DFT results

orthorhombic FePtCu intermetallic (space group Imm2, no. 44), (110) face, thickness t = 8.6 Å by DFT-LDA (remark: doubtful: it includes the strain energy of another functional's geometry) => surface formation energy 2.10 J/m²
monoclinic tantalum selenide Ta₂Se₃ (space group P2₁/m, no. 11) by r²SCAN+SOC (remark: doubtful: it includes the strain energy of another functional's geometry) => formation energy from the elements -0.85 eV atom⁻¹
PtAgCu5Al (space group R3m), (11-20) surface, 8.3 Å film by r2SCAN meta-GGA => density of electronic states g(E) within roughly 0.2 eV on either side of the Fermi level 0.389 states/eV per atom
tetragonal Mg₄ZnGa intermetallic (space group P4/mmm, no. 123), (110) face, thickness t = 6.9 Å by PET-OMat-S (machine-learned potential) => surface formation energy 0.61 J/m²
rhombohedral BaPtAl₂ intermetallic (space group R3m, no. 160), (11-20) face, thickness t = 6.5 Å by SevenNet-0 (machine-learned potential) => surface formation energy 0.68 J/m²
hexagonal YCu₂Al₃ intermetallic (space group P6/mmm, no. 191), zinc replacing aluminum, site fraction 1/18 by DFT (PBEsol) => density of electronic states g(E) within roughly 0.4 eV on either side of the Fermi level 0.268 states/eV per atom
trigonal Sc₅Sb₃S (space group P-31m, no. 162), chlorine replacing sulfur, site fraction 1/6 by SCAN+rVV10 (remark: doubtful: it includes the strain energy of another functional's geometry) => substitution energy 0.79 eV
monoclinic barium palladium tin antimonide BaPd₂SnSb (space group P2₁/m, no. 11), (010) face, thickness t = 4.7 Å by HISS => theoretical bandgap energy 0.00 eV
rhombohedral hafnium zirconium sulfide HfZr₂S₆ (space group R-3, no. 148) by N12-SX => theoretical bandgap energy 1.95 eV
Au5Cu3 (space group Cmmm), Ni substituting for Au (site 1 of 3), 1 in 20 by MACE-MPA-0 (machine-learned potential) => substitution energy 0.17 eV
tetragonal cadmium arsenide CdAs₂ (space group I4₁22, no. 98), copper replacing arsenic, site fraction 1/16 by AM05 (remark: doubtful: it includes the strain energy of another functional's geometry) => substitution energy 1.61 eV
orthorhombic yttrium telluride Y₂Te₃ (space group Fddd, no. 70), (001) face, thickness t = 19.3 Å by HSE06 hybrid DFT => theoretical minimum vertical band gap 1.544 eV
monoclinic scandium lead germanide Sc₄Pb₅Ge₃ (space group Cm, no. 8) by optPBE-vdW => formation energy from the elements -0.27 eV atom⁻¹
monoclinic Cd₂Hg₂S₃Se (space group Pm, no. 6) by optB86b-vdW (remark: doubtful: it includes the strain energy of another functional's geometry) => formation energy from the elements -0.41 eV atom⁻¹
monoclinic BaNbP₂O₈ (space group C2/m, no. 12), chlorine replacing oxygen (site 2 of 3), site fraction 1/24 by r²SCAN+D3(BJ) (remark: doubtful: the average over energy may be far from the value at the Fermi level itself, and can even change the other way) => density of electronic states g(E) within roughly 0.4 eV on either side of the Fermi level 0.474 states/eV per atom
WC-type NbN (space group P-6m2, no. 187) by DFT (PBEsol) (remark: doubtful: it relaxed to a cell whose proportions differ from the given one's by over 8%) => elastic-constant Debye temperature TD 783.4 K; vs expt.: NbN (hexagonal epsilon-NbN, P63/mmc): Debye temperature = 738 K (ceramic, 300 K, from elastic constants, ultrasonic interferometry)
cubic magnesium zirconium nitride MgZr₃N (space group Pm-3m, no. 221), neutral magnesium monovacancy, 35-atom cell, μi = μi(pure element) by HSE06 hybrid DFT (remark: doubtful: it includes the strain energy of another functional's geometry) => defect formation enthalpy ΔHf 3.01 eV
Nb2Ru6B (space group Fm-3m), (111) surface, 9.1 Å film by HSE06 hybrid DFT (remark: doubtful: it includes the strain energy of another functional's geometry) => surface formation energy 2.97 J/m²
rutile GeO₂, selenium replacing germanium, site fraction 1/16 by HISS => theoretical largest energy gap near the Fermi level 3.943 eV, theoretical E_LUMO − E_HOMO 3.943 eV; vs expt.: undoped GeO2 (rutile, P42/mnm): band gap = 4.68 eV
magnesium cadmium mercury sulfide MgCdHgS₃, film with its surfaces parallel to the (010) planes, t_film ≈ 8 Å, surface ∥ parent {100}_tet, Te replacing the outermost S by HISS => theoretical bandgap energy 1.83 eV
cubic RuPdGa₂ intermetallic (space group Fm-3m, no. 225), neutral gallium on the palladium site, calculated in a cell of 32 atoms by HSE12s => density of electronic states g(E) within roughly 0.4 eV on either side of the Fermi level 0.356 states/eV per atom
orthorhombic Mg₃Y₂Co₂ intermetallic (space group Cmmm, no. 65) by DFT (PBEsol) => mean atomic volume 21.0 A^3/atom
cubic Ti₂NbIn intermetallic (space group Fm-3m, no. 225), (110) face, thickness t = 6.9 Å by HSE06 hybrid DFT (remark: doubtful: it includes the strain energy of another functional's geometry) => surface formation energy 1.95 J/m²
trigonal GaAl₃P₃As (space group P3m1, no. 156) by HISS => theoretical bandgap energy 2.54 eV